Computed values

With GGA-PBEsol, we obtain for tetragonal AgNi3Ru2 (space group No. 123) a formation energy of 0.18 eV/atom. With LAK, we obtain for orthorhombic Li2PbSe3 (space group No. 44) a formation energy of -0.81 eV/atom. Calculations on tetragonal AgPdPtSi (space group No. 99) with PET-OMat-S (machine-learned potential) yield an elastic constant C44 of 40.98 GPa, a Poisson's ratio (Hill average) of 0.387, a longitudinal speed of sound in a polycrystal of 3.943 km/s, a transverse speed of sound in a polycrystal of 1.692 km/s and an elastic Debye temperature of 229.0 K. Calculations on monoclinic Al4S7Sr (space group No. 15) (-2% uniaxial strain parallel to [010]) with r²SCAN (remark: without LO-TO splitting) yield a highest zone-center phonon frequency of 530 cm-1. Calculations on Cu2ZnSnS4 (space group I-42m) with HSE yield a calculated smallest direct gap of 1.197 eV. Calculations on cubic PdSnZr (space group No. 216) with r²SCAN yield a volume of 21.5 Å³/atom. As measured, it has a volume of 21.05 Å³/atom (diffraction). Calculations on cubic GaLiPtZr (space group No. 216) (+3% isotropic strain within the (001) plane) with PBEsol on HSE06 bands + spin-orbit coupling yield an electron mobility at 300 K (mean over directions) of 15.77 cm²/(V s), an electron mobility at 300 K (in the strained plane, on average) of 16.56 cm²/(V s) and an electron mobility at 300 K (normal to the strained plane) of 14.19 cm²/(V s). With WC, we obtain for cubic CuH3Ni (space group No. 221) (in the unit cell of LiNiH3) a density of states within about 0.2 eV of the Fermi level of 0.153 states/eV per atom and a largest spin moment on one atom of 0.000 μB. Calculations on monoclinic As2Ga2In2PSb (space group No. 3) with HSE yield a volume of 26.4 Å³/atom. Calculations on tetragonal BeN2Sr2 (space group No. 139) with r2SCAN+D4 (remark: without LO-TO splitting) yield a highest zone-center phonon frequency of 1218 cm-1. Calculations on tetragonal AsInO4 (space group No. 82) with MACE-MPA-0 (machine-learned potential) yield a bulk modulus of 23 GPa. With r²SCAN, we obtain for tetragonal SiTiV (space group No. 129) (in the unit cell of ZrTiSi) a resistivity times mean free path, ρλ (along c) of 22.76 10⁻¹⁶ Ω m². With LDA, we obtain for orthorhombic Ga3InPSb3 (space group No. 38) a density of states within about 0.2 eV of the Fermi level of 0.085 states/eV per atom. With revTPSS, we obtain for monoclinic Bi2Te3 (space group No. 11) a calculated smallest direct gap of 1.019 eV. Experimentally, Bi2Te3 (R-3m) has a smallest direct gap of 0.18 eV. With WC, we obtain for orthorhombic NbSiZr (space group No. 46) a density of states within about 0.2 eV of the Fermi level of 0.602 states/eV per atom. Calculations on rhombohedral BrF2Rb (space group No. 166) with HSE (remark: without LO-TO splitting) yield a highest zone-center phonon frequency of 476 cm-1. Calculations on rhombohedral BNbSe (space group No. 166) (-0.75% uniaxial strain parallel to [1-100]) with HSE06+D3(BJ) yield a calculated band gap of 0.00 eV. With SOGGA, we obtain for TiCo4Cu3 (space group I4/mmm) a net magnetic moment of 0.58 μB/atom. Calculations on Mg3ZnSe4 (space group Amm2) (-2% biaxial strain in the (010) plane) with r²SCAN yield a lowest optical phonon at the zone centre (negative if imaginary) of 19.65 cm⁻¹, a mean electronic relative permittivity of 4.503 and a long-wavelength refractive index (mean over directions) of 2.122. With GGA-PBEsol, we obtain for monoclinic CdNa2SSnTe3 (space group No. 8) (in the unit cell of Na2ZnSnSTe3) a calculated band gap of 0.30 eV. With r²SCAN, we obtain for cubic BaO3Zr (space group No. 221) (+2% uniaxial strain parallel to [001]) a lowest optical phonon at the zone centre (negative if imaginary) of 76.96 cm⁻¹, a mean electronic relative permittivity of 4.482, a long-wavelength refractive index (mean over directions) of 2.117 and a birefringence (extraordinary less ordinary index) of -0.009. Experimentally, unstrained BaO3Zr (Pm-3m) has an electronic permittivity of 4. With LDA, we obtain for TaCr (space group Pm-3m) a bulk modulus of 251 GPa. Calculations on Zr2AuCu (space group Cmmm) with PET-OMat-S (machine-learned potential) (remark: without LO-TO splitting) yield a highest zone-center phonon frequency of 211 cm-1. With HSE12s, we obtain for tetragonal EuIr2Ti2 (space group No. 139) a lowest optical phonon at the zone centre (negative if imaginary) of 93.71 cm⁻¹.